Simulation summary

1. ordered In0.5Al0.5Se0.5Te0.5 [#156]: rev-vdW-DF2 ρ 4.746 g cm⁻³, mean distance to the closest neighbouring atom 2.663 Å, lattice parameter a 4.054 Å, average Al-site bond length (4 nearest neighbors) 2.633 Å
2. Ge2N2O [#36], +0.5% biaxial strain in the (001) plane: DFT-PBE computed band gap Eg 2.43 eV
3. ordered In0.5Al1.5O3 [#12]: MACE-MPA-0 (machine-learned potential) lowest optical phonon frequency at Γ (imaginary shown as negative) 125.8 1/cm
4. Ni3Fe [#166], -2% biaxial strain in the (0001) plane: SevenNet-0 (machine-learned potential) ΔE vs. the undeformed cell 6.274 meV per atom, average in-plane normal stress (+ tensile, − compressive) -4.902 GPa
5. ordered In0.75Ga0.25Se0.75S0.25, free-standing 2D crystal, -1.5% biaxial strain in its plane: DFT-PBEsol lowest optical phonon frequency at Γ (imaginary shown as negative) 41.41 1/cm
6. Mn2RhGa [#123]: WC net magnetic moment μ 1.85 μB/atom
7. hcp Y [P63/mmc]: MEAM (force field) average volume per atom 33.2 Å³/atom [observed: volume 33.79 Å³/atom (diffraction)]
8. Au2InAs [#31]: DFT-PBE computed band gap Eg 0.00 eV
9. CdGa2Sb2 [#65]: DFT-PBE DOS within ~0.2 eV of EF 0.459 states/eV per atom
10. Ba2ZrSi2O8 [#100], +3% biaxial strain in the (001) plane: TPSS electron effective mass 0.50 m₀
11. ordered Al0.5In0.5 [#166]: DFT-r2SCAN polycrystalline shear wave velocity 0.945 km/s, Debye temperature from elastic wave velocities 115.7 K
12. scandium orthoaluminate [#167]: SevenNet-l3i5 (machine-learned potential) heat of formation -3.17 eV per atom
13. PdCu5Sn2 [Pm], -1% uniaxial strain along [100]: DFT-PBEsol DOS within ~0.2 eV of EF 0.309 states/eV per atom, ΔE vs. the undeformed cell 0.509 meV per atom, axial stress under uniaxial loading (tensile positive) -1.253 GPa
14. Ba2SrSn3O9 [#123]: rigid-ion Morse (force field) average volume per atom 13.8 Å³/atom
15. HgV2S4 [Fd-3m]: MACE-MPA-0 (machine-learned potential) G_VRH 26.87 GPa, E_Hill 71.52 GPa, C11 98.97 GPa, C12 56.31 GPa, C44 31.35 GPa, VRH Poisson's ratio 0.331
16. ordered PbS0.75Se0.25, free-standing 2D crystal: DFT-HSE06 (remark: doubtful) E_vac − E_VBM 4.49 eV
17. Pt3PO4F3 [#146]: DFT-PBE computed direct band gap 0.630 eV
18. ordered Cd0.5Zn0.5Te [#115], -2.4% biaxial strain in the (110) plane: PET-OMat-S (machine-learned potential) lowest optical phonon frequency at Γ (imaginary shown as negative) 41.71 1/cm
19. HfGe3O8 [#71]: DFT-PBE (remark: doubtful) electron effective mass 0.25 m₀
20. KNb2VO8 [#59]: PBE+U net magnetic moment μ 0.00 μB/atom
21. RbCoHfF7 [#63]: DFT-r2SCAN computed band gap on the k-point mesh, which may exceed the true gap (0 if below 0.1 eV) 1.68 eV
22. ZrSi7C8 [#156]: GFN1-xTB (tight binding) lowest optical phonon frequency at Γ (imaginary shown as negative) 25.77 1/cm
23. high-temperature tetragonal niobyl phosphate: DFT-PBE lowest optical phonon frequency at Γ (imaginary shown as negative) 55.83 1/cm
24. InGaAlP3 [#44], +2% biaxial strain in the (001) plane: GFN1-xTB (tight binding) average volume per atom 23.5 Å³/atom